Crystal; Symmetry; Case; Functional; Remark; Result; experiment
trigonal Pt2Ni3Ge2Si3; P3m1; -; PET-OMat-S (machine-learned potential); without LO-TO splitting; highest optical phonon frequency at Γ 341 cm-1; -
hexagonal lanthanum cerium bromide LaCeBr6; P-6; under uniaxial strain of -1.5% in the [0001] direction; GGA-PBE; -; average volume per atom 32.1 Å3/atom; -
Na2BiSbO6; R3; +1% biaxial strain in the (0001) plane; PBE+D3(BJ); -; computed minimum direct energy gap 1.683 eV; -
orthorhombic intermetallic Ru3Ni; Pmmm; P = 5 GPa; PET-OMat-S (machine-learned potential); -; average volume per atom 12.9 Å3/atom; -
cubic intermetallic Ru2FePb; Fm-3m; -; PET-OMat-S (machine-learned potential); -; "modulus of rigidity (Hill average) 63.95 GPa; polycrystalline Young's modulus (Hill) 172.4 GPa; C11 253.1 GPa; C12 157.2 GPa; C44 77.57 GPa; Hill-averaged Poisson ratio 0.348"; -
C5SiN8; I-4; -; PET-OMat-S (machine-learned potential); -; "modulus of rigidity (Hill average) 117.0 GPa; polycrystalline Young's modulus (Hill) 286.9 GPa; C11 219.6 GPa; C12 113.6 GPa; C13 122.6 GPa; C33 522.3 GPa"; -
CuAl2-type CrSb2; I4/mcm; spins ferromagnetic; GGA-PBEsol; -; net spin moment 0.63 μB/atom; CrSb2 (I4/mcm): saturation moment per atom 0.4 μB (saturation moment)
rhombohedral intermetallic NiAl; R-3m; +1.6% equibiaxial strain in (0001), other strain components zero; LDA; without LO-TO splitting; highest optical phonon frequency at Γ 354 cm-1; -
GaAl2AsSb2; Cm; -; MACE-MPA-0 (machine-learned potential); -; Debye temperature from elastic wave velocities 271.8 K; -
CuAlTe2; R-3m; -; PET-OMAD-S (machine-learned potential); -; lowest optical-branch frequency at the BZ center (negative for an imaginary mode) 57.70 cm-1; -
orthorhombic scandium vanadium germanide ScVGe4; F222; (010) biaxial strain, ε = -1%; LDA; -; computed VBM–CBM gap 0.00 eV; -
GaAlAs2; P3m1; -; GGA-PBEsol; -; bulk modulus B_0 71 GPa; -
orthorhombic hafnium titanium vanadium nitride Hf2Ti2VN5; Imm2; -; GGA-PBEsol; -; computed VBM–CBM gap 0.00 eV; -
In2S2Se; P-3m1; -; LDA; -; electronic DOS in a window of about ±0.2 eV centered on the Fermi energy 0.397 states/eV per atom; -
tantalum sulfide TaS2; -; 2D form, lattice parameters set to TaSe2 values; GGA-PBE; without LO-TO splitting; highest optical phonon frequency at Γ 343 cm-1; -
hexagonal hafnium boride Hf3B2; P6_3/mmc; -; r²SCAN+SOC; -; electronic DOS in a window of about ±0.2 eV centered on the Fermi energy 0.589 states/eV per atom; -